crystal	space group	case	method	remark	result	expt.
rhombohedral Ti$_{2}$NAs	No. 160	-	RPA@r²SCAN	-	formation energy from the elements -1.28 eV per atom	-
monoclinic CdAg$_{2}$SiSe$_{3}$Te	No. 8	-	DFT (PBEsol)	-	Debye temperature from elastic wave velocities 183.5 K	-
cubic SnFeMn$_{2}$	No. 216	-	DFT-LDA	doubtful: it includes the strain energy of another functional's geometry	formation energy from the elements 0.39 eV per atom	-
CsMgAuSe2	Cmme	on the lattice of CsMgAuTe2	DD-PBE0	-	theoretical E$_{gap}$ 3.45 eV	-
NaTl4Br3I2	C2/m	-	DFT (PBEsol)	-	atomic volume 36.1 A^3/atom	-
monoclinic Sc$_{4}$Se$_{3}$STe$_{2}$	No. 5	-1% biaxial strain in the (010) plane	PET-MAD-S 1.6+D3(BJ) (machine-learned potential)	-	atomic volume 25.7 A^3/atom	-
rhombohedral AlGa$_{3}$P$_{2}$As$_{2}$	No. 160	+1% biaxial strain in the (11-20) plane	GFN1-xTB (tight binding)	-	energy relative to the unstrained structure 1.813 meV per atom; average in-plane stress (tensile positive) 1.262 GPa	-
trigonal AlB$_{2}$N$_{3}$	No. 156	at 1.5 GPa	DFT (PBEsol)	-	theoretical direct gap E$_{g}$,dir 4.014 eV	-
tetragonal Sc$_{3}$LuS$_{4}$F$_{4}$	No. 107	+1.5% biaxial strain in the (110) plane	HSE06 hybrid DFT	-	theoretical E$_{gap}$ 1.64 eV	-
tetragonal PdPt$_{2}$Rh	No. 123	-	DFT (PBEsol)	without LO-TO splitting	maximum zone-center phonon frequency (no LO-TO splitting) 221 cm⁻¹	-
orthorhombic ScSF	No. 62	-	DFT (PBEsol)	-	atomic volume 15.8 A^3/atom	-
ZrTa2Nb2	C2/m	-	HSE06 hybrid DFT	-	theoretical E$_{gap}$ 0.00 eV	-
rhombohedral Al$_{4}$NiLaGe$_{2}$	No. 166	-2% biaxial strain in the (0001) plane	MACE-MPA-0 (machine-learned potential)	-	atomic volume 19.4 A^3/atom	-
tetragonal Ca$_{5}$Se$_{4}$Te	No. 87	-2% biaxial strain in the (001) plane	M06	-	theoretical E$_{gap}$ 3.63 eV	-
orthorhombic Ga$_{2}$Fe	No. 70	-	SevenNet-0 (machine-learned potential)	-	Debye temperature from elastic wave velocities 276.1 K	-
trigonal Ga$_{2}$Pt$_{3}$Mn	No. 164	-	SevenNet-0 (machine-learned potential)	not the ground state	atomic volume 15.3 A^3/atom	-
ScIn2N3	P-3m1	-1% biaxial strain in the (0001) plane	GW (G₀W₀@HSE06)	-	theoretical E$_{gap}$ 2.32 eV	-
cubic GaCuPdIr	No. 216	-	PET-OMAD-S (machine-learned potential)	-	Voigt–Reuss–Hill shear modulus 58.58 GPa; E$_{VRH}$ 159.9 GPa; single-crystal elastic constant C11 226.1 GPa; single-crystal elastic constant C12 181.7 GPa; single-crystal elastic constant C44 109.6 GPa; Hill-averaged Poisson ratio 0.364	-
tetragonal sodium tellurate (Na$_{2}$TeO$_{4}$)	No. 139	-	HSE06 hybrid DFT	-	theoretical direct gap E$_{g}$,dir 3.759 eV	-
monoclinic HgCdSeTe	No. 6	+1.6% uniaxial strain along [001]	r2SCAN meta-GGA	-	lattice parameter along the a axis 6.259 Å; unit-cell edge length b 4.516 Å; lattice constant c 9.157 Å; theoretical density 6.668 g/cm^3; average nearest-neighbor distance 2.723 Å; min. Se–1NN distance 2.679 Å	-
rhombohedral Pb$_{2}$STe	No. 166	-	PET-OMAD-S (machine-learned potential)	without LO-TO splitting	maximum zone-center phonon frequency (no LO-TO splitting) 208 cm⁻¹	-
SrCaMg4In2Sn2	Amm2	-	DFT (PBEsol)	-	DOS within ~0.2 eV of E$_{F}$ 0.277 states/eV per atom; Voigt–Reuss–Hill shear modulus 26.68 GPa; E$_{VRH}$ 65.95 GPa; Hill-averaged Poisson ratio 0.236; polycrystalline P-wave velocity 4.235 km/s; polycrystalline shear wave velocity 2.489 km/s	-
rhombohedral Ge$_{5}$SSe$_{3}$Te	No. 160	at 1.5 GPa	DFT (PBEsol)	-	theoretical direct gap E$_{g}$,dir 0.262 eV	-
Föppl-structure lithium peroxide	-	+3% shear strain between [0001] and [11-20]	HSE06 hybrid DFT	-	theoretical direct gap E$_{g}$,dir 4.338 eV	unstrained LiO (P63/mmc): optical gap = 3.0 eV (powder, 295 K, UV/Vis diffuse reflectance)